{"formula": "germanium ditelluride (GeTe2)", "sg": "P-3m1, trigonal", "case": "(01-12) surface plane", "xc": "r²SCAN+rVV10", "workfunction [eV]": 5.17}
{"formula": "CuPt3AlSn3Te4", "sg": "P1, triclinic", "xc": "rev-vdW-DF2", "net magnetic moment μ [μB per atom]": 0.00}
{"formula": "Y12MgCo35B24", "sg": "Cmmm, orthorhombic", "xc": "r²SCAN", "crystallographic density Dx [g/cm3]": 7.24, "E_coh [eV atom⁻¹]": 5.45, "Fermi-level density of states [per eV per atom]": 0.274}
{"formula": "CoTi2Ta3O12", "sg": "Cmmm, orthorhombic", "xc": "r²SCAN", "K0 [GPa]": 213}
{"formula": "BaCdSe2", "sg": "Pnma, orthorhombic", "xc": "r²SCAN+rVV10", "K0 [GPa]": 41}
{"formula": "CsZr6O6N3", "sg": "P-31m, trigonal", "xc": "r²SCAN", "K0 [GPa]": 73}
{"formula": "Mg2Ti3Fe2", "sg": "I4/mmm, tetragonal", "xc": "r²SCAN", "E_form [eV atom⁻¹]": -0.06}
{"formula": "hexagonal Al4SiC4", "xc": "HSE", "theoretical min. direct gap [eV]": 2.23, "lab value": "smallest direct gap 3.2 eV (hexagonal wurtzite-type Al4SiC4, phase modulated spectroscopic ellipsometry)"}
{"formula": "Hf2Ni2AlSb(101) surface", "sg": "I-42d, tetragonal", "case": "spin-restricted", "xc": "r²SCAN", "ionization energy [eV]": 4.02}
{"formula": "2H-aluminium phosphide", "case": "point defect Si(P)", "xc": "r²SCAN, against HSE06's band edges", "dopant acceptor level above the VBM [eV]": 0.78, "min(ET − EV, EC − ET) for the deepest defect level [eV]": 0.78}
{"formula": "Ca2Zn2As2Te", "sg": "R-3m, rhombohedral", "xc": "HSE06+D3", "theoretical bandgap [eV]": 1.28}
{"formula": "SnSi7", "sg": "P-43m, cubic", "xc": "r²SCAN", "net magnetic moment μ [μB per atom]": 0.00}
{"formula": "YBiO3", "sg": "Pnma, orthorhombic", "xc": "r²SCAN", "G-modulus [GPa]": 58, "modulus of elasticity [GPa]": 149}
{"formula": "Li3LaGdNb19O32", "sg": "P1, triclinic", "xc": "r²SCAN", "E_form [eV atom⁻¹]": -2.55}
{"formula": "PbTiI6", "sg": "P-3m1, trigonal", "case": "point defect H(i)", "xc": "r²SCAN+rVV10, against HSE06's band edges", "min(ET − EV, EC − ET) for the deepest defect level [eV]": 1.21, "donor transition level below the conduction band minimum [eV]": 1.21, "acceptor ionisation energy (EA − EV) [eV]": 1.31}
{"formula": "K2Ra2BaO4", "sg": "C2/m, monoclinic", "xc": "HSE", "theoretical min. direct gap [eV]": 2.78, "theoretical band gap with SOC [eV]": 2.26}